DFT results

GGA-PBEsol gives WSnNa<sub>2</sub>O<sub>6</sub> (space group R-3, No. 148) (biaxially strained by +0.75% in the (0001) plane) a calculated band gap of 2.80 eV.
MACE-MPA-0 (machine-learned potential) predicts that Fe6CoPt5 (space group P4/mmm) has a bulk modulus of 217 GPa.
LDA gives Ni<sub>5</sub>Sc (space group P6/mmm, No. 191) (biaxially strained by +2.4% in the (10-10) plane) a density of states within about 0.2 eV of the Fermi level of 1.037 states/eV per atom, a spin polarisation near the Fermi level of -38.48 % and a largest spin moment on one atom of 0.384 μB.
Experiment gives SnO2 (rutile, P42/mnm) a band gap of 3.7 eV. B3LYP gives tin dioxide (SnO<sub>2</sub>) (space group P6<sub>2</sub>22, No. 180) a calculated smallest direct gap of 3.987 eV.
rigid-ion Morse (force field) gives Zn<sub>4</sub>MgO<sub>5</sub> (space group Cm, No. 8) (biaxially strained by -1.2% in the (100) plane) a volume of 11.6 Å³/atom.
GGA-PBEsol gives Cd4SSeTe2 (space group Pm, monoclinic) a lowest optical phonon at the zone centre (negative if imaginary) of 21.51 cm⁻¹.
GGA-PBE predicts that NiPdSi<sub>2</sub> (space group Pmm2, No. 25) (remark: doubtful) has a volume of 13.2 Å³/atom.
PET-OMat-S (machine-learned potential) gives CuAgCl<sub>2</sub> (space group R-3m, No. 166) an energy of formation of -0.46 eV/atom.
Experimentally, SiC (P63mc) has a band gap of 2.9 eV (6H, 298 K). r²SCAN predicts that moissanite-6H (silicon carbide) (initial space group P63mc) has a calculated band gap of 2.40 eV.
GGA-PBEsol gives SiGe (space group Cm, No. 8) a hole mass (harmonic mean over directions) of 0.133 m_e.
SCAN predicts that an atomically thin sheet of In<sub>2</sub>SeS has a mean electron mass of 0.23 m_e.
When LiBr (Fm-3m) at ambient pressure is measured, the volume is 20.81 Å³/atom (diffraction). SevenNet-0 (machine-learned potential) gives rock salt lithium bromide (space group Fm-3m, No. 225) (under an applied pressure of 1 GPa) a volume of 20.2 Å³/atom.
HSE06@PBE predicts that CaLiN (space group Pnma, No. 62) (biaxially strained by -1% in the (001) plane) has a calculated smallest direct gap of 2.571 eV.
PBE+U gives Mn<sub>3</sub>O<sub>4</sub>F<sub>2</sub> (space group Pnnm, No. 58) an energy of formation of -2.15 eV/atom.
revPBE predicts that FePtPdNi (space group Pmm2) (+3.6% biaxial strain in the (001) plane) has a net moment of 1.15 μB/atom.
PET-OMat-S (machine-learned potential) gives PdFe<sub>3</sub>B<sub>2</sub> (space group Fmm2, No. 42) an energy of formation of -0.13 eV/atom.
BLYP predicts that LiRbGe<sub>2</sub>Cl<sub>6</sub> (space group P4/mmm, No. 123) (under an applied pressure of 3 GPa) has a calculated band gap of 0.53 eV.
LDA predicts that an atomically thin sheet of HfSSe (biaxial in-plane strain ε = +0.8%) has an energy relative to the unstrained cell of 1.179 meV/atom and a mean in-plane stress, positive in tension of 0.740 N/m.
MACE-MPA-0 (machine-learned potential) predicts that TlBPAs (space group R3m, No. 160) (with the lattice vectors of InBPAs) (remark: without LO-TO splitting) has a top optical phonon of 521 cm-1.
HSEsol predicts that Ni<sub>3</sub>CoO<sub>4</sub> (space group Cmmm, No. 65) has a largest spin moment on one atom of 2.630 μB.
r²SCAN gives Al<sub>2</sub>InAs<sub>2</sub>Sb (space group Imm2, No. 44) (under uniaxial strain of -2% in the [001] direction) a calculated smallest direct gap of 0.949 eV.
GGA-PBEsol predicts that Cu<sub>5</sub>AuCl<sub>6</sub> (space group P3m1, No. 156) has a density of 5.176 g/cm³, a mean distance to the nearest neighbour of 2.266 Å, a lattice constant a of 3.701 Å, a lattice constant c of 19.68 Å and a mean distance from the Cl site to its 4 nearest neighbours of 2.347 Å.
PBEsol0 gives CdMnTe2 (space group R3m) (at 1.5 GPa) a largest spin moment on one atom of 4.465 μB.
SevenNet-0 (machine-learned potential) predicts that Ti<sub>2</sub>VHfO<sub>8</sub> (space group Cmmm, No. 65) (under uniaxial strain of +1.6% in the [100] direction) has a volume of 11.3 Å³/atom.
PBE+D3(BJ) gives SnHfS<sub>4</sub> (space group P3m1, No. 156) (biaxially strained by -2% in the (0001) plane) a hole mass (harmonic mean over directions) of 0.387 m_e, an energy relative to the unstrained cell of 9.731 meV/atom and a mean in-plane stress, positive in tension of -3.478 GPa.
In the lab, SnSe (Fm-3m) shows a volume of 27.27 Å³/atom (diffraction). r2SCAN+rVV10 predicts that β-SnSe (space group Cmcm) has a volume of 26.5 Å³/atom.
r²SCAN gives Ti<sub>2</sub>Ta<sub>3</sub>C<sub>3</sub>Si<sub>2</sub> (space group R3m, No. 160) (remark: doubtful: it includes the strain energy of another functional's geometry) an energy of formation of -0.63 eV/atom.
PET-OMAD-S (machine-learned potential) predicts that GeTaP<sub>2</sub>Cl (space group Ima2, No. 46) has an energy of formation of -0.18 eV/atom.
rigid-ion Morse (force field) predicts that BaSrZr2O6 (space group Pmm2) (+1.5% biaxial strain in the (001) plane, other dimensions held) (remark: doubtful) has an energy relative to the unstrained cell of 8.927 meV/atom and a mean in-plane stress, positive in tension of 6.240 GPa.
In the lab, InN (wurtzite, P63mc) shows a bulk modulus of 125.5 GPa (X-ray diffraction). GFN1-xTB (tight binding) gives indium nitride (InN) (space group P6<sub>3</sub>/mmc, No. 194) a bulk modulus of 105 GPa.
MACE-MPA-0 (machine-learned potential) gives Ge<sub>2</sub>SnC<sub>3</sub> (space group P3m1, No. 156) a lowest optical phonon at the zone centre (negative if imaginary) of 88.67 cm⁻¹.
r²SCAN predicts that SiGe<sub>5</sub>N<sub>8</sub> (space group Pm, No. 6) ((001) biaxial strain, ε<sub>∥</sub> = +1.6%, ε<sub>⊥</sub> = 0) has a calculated smallest direct gap of 2.673 eV.